Co5Ga3 [Cmmm] by optB88-vdW → DOS within ~0.2 eV of EF 1.114 states/eV per atom, spin polarisation in the vicinity of the Fermi level -38.83 %, highest spin moment of any atom 1.603 Bohr magnetons
In2TaNbO8 [P2], (010) plane strained biaxially by -1.2% by GGA-PBEsol → E_strained − E_unstrained 3.232 meV per atom, mean in-plane stress σ∥ (positive = tensile) -3.380 GPa
Ag4SiGeS6 [P1], +1% uniaxial strain parallel to [100] by r²SCAN → E_strained − E_unstrained 0.302 meV per atom, uniaxial stress (+ tensile, − compressive) 0.487 GPa
AgCuCoSn [Pmmm], +1.5% shear strain between [010] and [100] by SG4 → DOS within ~0.2 eV of EF 0.643 states/eV per atom, mean Fermi speed 3.659 10⁵ m/s, E_strained − E_unstrained 0.968 meV per atom, tangential stress 1.431 GPa
Rb2MnBr4 [I4/mmm] by r²SCAN (remark: not the ground state) → magnetization M 0.71 Bohr magnetons per atom
InAlSe3 [Cmc2_1], (010) plane strained biaxially by +1.5% by r2SCAN+D3(BJ) → volume per atom 26.1 Å³/atom
M'-type YTaO4 by HSE → theoretical lowest direct band-gap energy E_dir 6.044 eV [experimental value: YTaO4 (C2/c): optical gap 5.0 eV (single crystal, absorption edge from Tauc plots of polarized transmittance)]
Rb2SnClBr5 [I4mm] by LAK → median of the optical transition energies 8.704 eV
TaTe2 [Pa-3] by HSE06+D3(BJ) → DOS within ~0.4 eV of EF 0.768 states/eV per atom, energy difference ΔE with respect to the octahedral 1T phase 427.6 meV per atom
AsOF [P2_1] by DFT-LDA → electron band mass 0.96 m_0
CrMn3Ni2 [Amm2], +2.4% biaxial strain in the (001) plane by r²SCAN → reflectivity R(λ = 589 nm) 71.60 %, real refractive index (589 nm) 3.816, real refractive index (193 nm) 0.873
C3H6CrN2O6 [P21/m], at 0.5 GPa by r2SCAN+rVV10 → volume per atom 9.7 Å³/atom
Mg2Hg2SSe3 [P3m1] by HSE12 → theoretical Eg 1.27 eV
Zr2CrAg [P4/mmm] by GGA-PBEsol → volume per atom 17.9 Å³/atom
HfNb3Si2Ge2 [Pm], sheared by +1.2% between the [001] and [010] axes by GGA-PBEsol → DOS within ~0.2 eV of EF 0.569 states/eV per atom, E_strained − E_unstrained 0.956 meV per atom, tangential stress 1.591 GPa
V2NiAl2B2 [Cmmm] by SevenNet-l3i5 (machine-learned potential) → polycrystalline shear modulus in the Voigt-Reuss-Hill approximation 95.25 GPa, E_Hill 241.3 GPa, Poisson's ratio νH in the Hill approximation 0.267, longitudinal wave velocity of the polycrystalline aggregate 7.594 km/s, S-wave velocity of the polycrystalline material 4.284 km/s, Debye characteristic temperature from elastic data 642.0 K
Mn2NiGe [P4/mmm] by DFT-LDA → min. optical phonon freq. at Γ (imag. as negative) 163.0 cm⁻¹
K2ZrTaO6 [Fm-3m], (001) plane strained biaxially by +0.75% by HSE → DOS within ~0.2 eV of EF 0.449 states/eV per atom, E_strained − E_unstrained 1.952 meV per atom, mean in-plane stress σ∥ (positive = tensile) 2.974 GPa
α-PbO2-type SnO2 [Pbcn], -1.5% biaxial strain in the (100) plane by r²SCAN → volume per atom 11.8 Å³/atom [experimental value: unstrained SnO2 (P42/mnm): volume 11.92 Å³/atom (diffraction)]
TaMn2Ga [P4/mmm] by GGA-PBEsol → volume per atom 13.1 Å³/atom
SnSiGe2 [Pmm2] by r²SCAN → formation energy from the elements 0.09 eV atom⁻¹
BaHfSb2O8 [C2/m], (001) plane strained biaxially by -1.5% by r²SCAN → volume per atom 16.6 Å³/atom
BaWO4 [Cmcm] by GGA-PBEsol → volume per atom 14.0 Å³/atom
Tl2GeSe3 [P-1], (001) plane strained biaxially by -0.75% by WC → theoretical Eg 1.05 eV [experimental value: unstrained Tl2GeSe3 (triclinic, P-1): band gap 1.7 eV]